Calculated properties

In2SeS, nanosheet, bilayer, 180° twist, Se on top of S by PBE+D3(BJ) → a 3.933 Å, average nearest-neighbour interatomic distance 2.593 Å, vertical distance between the top and bottom atoms 14.22 Å, spacing d between monolayer centers in the bilayer 8.932 Å
SrTl2 (P63/mmc) by DFT (PBEsol) → a 5.102 Å, c 8.116 Å, density ρ 9.011 g/cm^3, average nearest-neighbour interatomic distance 3.154 Å, Sr–neighbour distance averaged over the 14 closest atoms 3.658 Å; vs lab value: a = 5.074, c = 8.217 Å (powder, diffraction)
InGaS2, nanosheet, bilayer, parallel stacking, S above a hollow site by PBE+D3(BJ) → a 3.720 Å, average nearest-neighbour interatomic distance 2.442 Å, vertical distance between the top and bottom atoms 12.84 Å, spacing d between monolayer centers in the bilayer 7.897 Å
Ta2NbN3 (P-6) by DFT (PBEsol) → a 5.182 Å, c 2.896 Å, density ρ 12.25 g/cm^3, average nearest-neighbour interatomic distance 2.071 Å, Nb–neighbour distance averaged over the 6 closest atoms 2.167 Å
CdInAlS4, nanosheet, bilayer, parallel stacking, S over S by PBE+D3(BJ) → a 3.832 Å, average nearest-neighbour interatomic distance 2.375 Å, vertical distance between the top and bottom atoms 22.73 Å, spacing d between monolayer centers in the bilayer 13.23 Å
ZrWGe2Si2 (Amm2) by r2SCAN meta-GGA → a 4.729 Å, cell length b 4.743 Å, c 8.371 Å, density ρ 8.429 g/cm^3, average nearest-neighbour interatomic distance 2.733 Å, W–neighbour distance averaged over the 10 closest atoms 2.757 Å
InGaSe2, nanosheet, two monolayers stacked with a 180° twist, selenium above selenium by PBE+D3(BJ) → a 3.885 Å, average nearest-neighbour interatomic distance 2.570 Å, vertical distance between the top and bottom atoms 13.98 Å, spacing d between monolayer centers in the bilayer 8.853 Å
MoSe2, nanosheet, bilayer, parallel stacking, Se above a hollow site by PBE+D3(BJ) → a 3.283 Å, average nearest-neighbour interatomic distance 2.529 Å, vertical distance between the top and bottom atoms 9.712 Å, spacing d between monolayer centers in the bilayer 6.361 Å
NbSSe, sheet by PBE+D3(BJ) → a 3.371 Å, average nearest-neighbour interatomic distance 2.510 Å, vertical distance between the top and bottom atoms 3.243 Å
GeSb2S4, sheet, two layers, turned 180°, S over Sb by rev-vdW-DF2 → a 3.849 Å, average nearest-neighbour interatomic distance 2.657 Å, vertical distance between the top and bottom atoms 22.81 Å, spacing d between monolayer centers in the bilayer 12.78 Å
Bi2Te3, nanosheet, two stacked monolayers, same orientation, tellurium above deeper-lying tellurium by PBE+D3(BJ) → a 4.354 Å, average nearest-neighbour interatomic distance 3.093 Å, vertical distance between the top and bottom atoms 17.71 Å, spacing d between monolayer centers in the bilayer 10.16 Å
GeBrI, sheet by rev-vdW-DF2 → a 4.128 Å, average nearest-neighbour interatomic distance 2.899 Å, vertical distance between the top and bottom atoms 3.385 Å
MoTe2, nanosheet, bilayer, 180° twist, Te on top of Mo by rev-vdW-DF2 → a 3.546 Å, average nearest-neighbour interatomic distance 2.737 Å, vertical distance between the top and bottom atoms 10.70 Å, spacing d between monolayer centers in the bilayer 7.062 Å
Cu2Co2N (P4/mmm) by DFT (PBE) → a 3.865 Å, c 3.679 Å, density ρ 7.823 g/cm^3, average nearest-neighbour interatomic distance 2.043 Å, Cu–neighbour distance averaged over the 2 closest atoms 1.933 Å
PtAu4 (R-3m) by DFT (PBEsol) → a 2.855 Å, c 35.13 Å, density ρ 19.74 g/cm^3, average nearest-neighbour interatomic distance 2.837 Å, Au–neighbour distance averaged over the 12 closest atoms 2.865 Å
MnBi2Te4, nanosheet, two monolayers stacked with a 180° twist, tellurium above tellurium by PBE+D3(BJ) → a 4.250 Å, average nearest-neighbour interatomic distance 2.962 Å, vertical distance between the top and bottom atoms 25.45 Å, spacing d between monolayer centers in the bilayer 14.61 Å
FeBr2, nanosheet, two monolayers stacked with a 180° twist, bromine above bromine by rev-vdW-DF2 → a 3.667 Å, average nearest-neighbour interatomic distance 2.601 Å, vertical distance between the top and bottom atoms 9.787 Å, spacing d between monolayer centers in the bilayer 6.763 Å
Bi2SeTe2, sheet, two layers, turned 180°, Te over Te by PBE+D3(BJ) → a 4.259 Å, average nearest-neighbour interatomic distance 3.046 Å, vertical distance between the top and bottom atoms 18.32 Å, spacing d between monolayer centers in the bilayer 11.05 Å
Ni2GeSi (Pmm2) by DFT (PBE) → a 3.205 Å, cell length b 3.266 Å, c 4.802 Å, density ρ 7.206 g/cm^3, average nearest-neighbour interatomic distance 2.368 Å, Ge–neighbour distance averaged over the 10 closest atoms 2.573 Å
BiSbSeTe2, sheet, two layers, turned 180°, Te over Sb by PBE+D3(BJ) → a 4.211 Å, average nearest-neighbour interatomic distance 3.007 Å, vertical distance between the top and bottom atoms 17.22 Å, spacing d between monolayer centers in the bilayer 10.04 Å
C, sheet, two layers, parallel, C over C by rev-vdW-DF2 → a 2.468 Å, average nearest-neighbour interatomic distance 1.425 Å, vertical distance between the top and bottom atoms 3.580 Å, spacing d between monolayer centers in the bilayer 3.580 Å
InPN2, sheet, two layers, parallel, N over In by PBE+D3(BJ) → a 2.990 Å, average nearest-neighbour interatomic distance 1.812 Å, vertical distance between the top and bottom atoms 10.94 Å, spacing d between monolayer centers in the bilayer 7.202 Å
FeNiB2 (Pmc21) by DFT (PBEsol) → a 3.043 Å, cell length b 3.907 Å, c 5.196 Å, density ρ 7.319 g/cm^3, average nearest-neighbour interatomic distance 1.953 Å, Ni–neighbour distance averaged over the 7 closest atoms 2.116 Å
Cr2S2Se, nanosheet by PBE+D3(BJ) (remark: doubtful: the cells may be in different spin or electronic states, so their differences needn't come from the stated change) → a 3.527 Å, average nearest-neighbour interatomic distance 2.290 Å
CrPI, nanosheet, parallel bilayer, P-on-Cr stacking by rev-vdW-DF2 → a 3.546 Å, average nearest-neighbour interatomic distance 2.502 Å, vertical distance between the top and bottom atoms 9.093 Å, spacing d between monolayer centers in the bilayer 6.011 Å
TaS2, nanosheet, two stacked monolayers, same orientation, sulfur above deeper-lying sulfur by r2SCAN+D3(BJ) → a 3.369 Å, average nearest-neighbour interatomic distance 2.466 Å, vertical distance between the top and bottom atoms 8.985 Å, spacing d between monolayer centers in the bilayer 5.949 Å
Pb2CGe (P63mc) by DFT (PBE) → a 4.101 Å, c 14.12 Å, density ρ 8.057 g/cm^3, average nearest-neighbour interatomic distance 2.455 Å, Ge–neighbour distance averaged over the 4 closest atoms 2.721 Å
PdNiGe2 (Pmc21) by DFT (PBEsol) → a 3.457 Å, cell length b 6.009 Å, c 5.565 Å, density ρ 8.916 g/cm^3, average nearest-neighbour interatomic distance 2.392 Å, Ni–neighbour distance averaged over the 6 closest atoms 2.419 Å
Fe2Co3Ni3 (P-4m2) by DFT (PBE) → a 3.562 Å, c 6.972 Å, density ρ 8.720 g/cm^3, average nearest-neighbour interatomic distance 2.484 Å, Fe–neighbour distance averaged over the 12 closest atoms 2.501 Å
PbCl2, nanosheet, bilayer, parallel stacking, Cl over Cl by rev-vdW-DF2 → a 4.295 Å, average nearest-neighbour interatomic distance 2.919 Å, vertical distance between the top and bottom atoms 9.817 Å, spacing d between monolayer centers in the bilayer 6.737 Å
ZrTiBr2, nanosheet, bilayer, 180° twist, Br on top of Ti by PBE+D3(BJ) → a 3.339 Å, average nearest-neighbour interatomic distance 2.686 Å, vertical distance between the top and bottom atoms 15.38 Å, spacing d between monolayer centers in the bilayer 9.318 Å
Ga3P2As (Cm) by DFT (PBEsol) → a 20.16 Å, cell length b 3.886 Å, c 6.399 Å, density ρ 4.584 g/cm^3, average nearest-neighbour interatomic distance 2.367 Å, β (conventional cell) 90.01 degrees